How well do first-principles methods describe MnSiN2 (Pna21)?

Volume. Calculations give 11.14 Å³/atom with SevenNet-0 (machine-learned potential), 11.13 Å³/atom with PET-OMat-S (machine-learned potential), 11.12 Å³/atom with CHGNet 0.3.0 (machine-learned potential), 11.09 Å³/atom with MACE-MPA-0 (machine-learned potential), 10.7 Å³/atom with DFT-r2SCAN, 10.73 Å³/atom with DFT-PBE, 10.79 Å³/atom with DFT-HSE06 and 10.38 Å³/atom with DFT-PBEsol. Experiment gives 10.89 Å³/atom (diffraction) and 10.83 Å³/atom (diffraction).

Band gap. Calculations give 3.71 eV with HSE03, 2.87 eV with PBE+U, 3.81 eV with GW (G₀W₀@r2SCAN), 3.87 eV with DFT-HSE06, 1.70 eV with revPBE, 1.50 eV with DFT-PBE, 1.42 eV with DFT (LDA), 2.56 eV with mBJ, 2.81 eV with LAK, 4.68 eV with PBE0, 1.60 eV with RPBE, 1.32 eV with DFT-PBEsol and 2.48 eV with DFT-r2SCAN. Experiment gives 3.5 eV (powder, diffuse reflectance).

Néel temperature. Calculations give 529 K with DFT-r2SCAN. Measurements give 490 K and 443 K (by magnetic susceptibility, on a polycrystal).

Density. Calculations give 4.441 g/cm³ with DFT-PBEsol, 4.27 g/cm³ with DFT-HSE06, 4.287 g/cm³ with DFT-PBE and 4.31 g/cm³ with DFT-r2SCAN. In the lab it is 4.22 g/cm³ (β-NaFeO2 type, directly measured, not X-ray).